{"formula": "bismuth(III) selenide", "sg": "P2₁/m", "xc": "PET-MAD-S 1.6 (machine-learned potential)", "volume [Å³/atom]": 32.0, "observed": "Bi2Se3 (R-3m): volume 28.38 Å³/atom (diffraction)"}
{"formula": "Rb₂CsAt₃", "sg": "P-3m1", "case": "biaxial ε∥ = +0.5%, (0001) plane", "xc": "MS0", "volume [Å³/atom]": 58.0}
{"formula": "AuAgK₂Te₂", "sg": "P-6m2", "xc": "PBEsol", "volume [Å³/atom]": 30.8}
{"formula": "PbVO₂", "sg": "R-3m", "case": "+2% strain applied along the [1-100] axis", "xc": "r2SCAN", "volume [Å³/atom]": 14.4}
{"formula": "Mg2NiPd3Al2", "sg": "I4mm", "xc": "HSE06", "volume [Å³/atom]": 14.6}
{"formula": "RuMn₂Ti₂", "sg": "R-3m", "xc": "PBEsol", "volume [Å³/atom]": 12.9}
{"formula": "Zn₂CdSe₂S", "sg": "Cc", "xc": "r2SCAN", "volume [Å³/atom]": 23.5}
{"formula": "ZnGaLa", "sg": "C2/m", "xc": "r2SCAN+D4+SOC", "volume [Å³/atom]": 22.2}
{"formula": "pentacopper silicide", "sg": "P-62m", "case": "-3% strain applied along the [11-20] axis", "xc": "PBEsol", "volume [Å³/atom]": 11.4}
{"formula": "SnAs₃", "sg": "Pmm2", "xc": "PBEsol", "volume [Å³/atom]": 22.1}
{"formula": "Be₂HgCd₂S₅", "sg": "R3m", "xc": "TM", "volume [Å³/atom]": 20.4}
{"formula": "Sc₃GeSe₂", "sg": "Immm", "case": "-3% strain applied along the [100] axis", "xc": "TM", "volume [Å³/atom]": 20.0}
{"formula": "Ir3Pd3Ge2Si", "sg": "P-6", "xc": "PBEsol", "volume [Å³/atom]": 14.6}
{"formula": "Zn₃AuCu₂", "sg": "P4/mmm", "xc": "optB88-vdW", "volume [Å³/atom]": 13.6}
{"formula": "Pb2Sn2S3Se", "sg": "R-3m", "xc": "PBEsol", "volume [Å³/atom]": 25.3}
{"formula": "NbTaTiC₃", "sg": "Imm2", "xc": "r2SCAN", "volume [Å³/atom]": 10.9}